First-principles data

Within r2SCAN, Y3PdZn2Al3 in P-62m is found to have a volume per atom of 20.1 Å³/atom.

TaNbN2 in P-3m1 was studied in r²SCAN+rVV10, where its volume per atom equals 10.8 Å³/atom.

Within PET-OMat-S (machine-learned potential), Cr3FeCo4 in I4/mmm (+1.5% biaxial strain parallel to (001)) is found to have a volume per atom of 11.1 Å³/atom.

When LaCuO3 (R-3c) is measured, the volume is 11.54 Å³/atom (diffraction). rhombohedral perovskite LaCuO3 was studied in r2SCAN, where its volume per atom equals 11.5 Å³/atom.

Co5Pd4Ni in P3m1 was studied in EAM (force field), where its volume per atom equals 12.8 Å³/atom.

Within PBEsol, In2Al2PSb3 in R3m is found to have a volume per atom of 29.5 Å³/atom.

Within r2SCAN, Ba3Sr2CaPd3Ag3 in C2 (-1% biaxial strain parallel to (100)) is found to have a volume per atom of 30.2 Å³/atom.

C6H4BrN3 in Fdd2 was studied in rVV10, where its volume per atom equals 11.9 Å³/atom.

Experimentally, unstrained Ta2O5 (Pmmm) has a volume of 12.73 Å³/atom (diffraction). B-Ta2O5 in C2/c (-3% uniaxial strain along [100]) was studied in MACE-MPA-0 (machine-learned potential), where its volume per atom equals 12.2 Å³/atom.

Within r2SCAN, MnRh2Ga4 in P4/mmm is found to have a volume per atom of 15.0 Å³/atom.

Within PBEsol, V2Hf2O7 in C2/m is found to have a volume per atom of 13.0 Å³/atom.

Experimentally, ZrO2 (P21/c) has a volume of 11.73 Å³/atom (298 K, diffraction). Within rigid-ion Morse (force field), ZrO2 in Pbcn is found to have a volume per atom of 12.6 Å³/atom.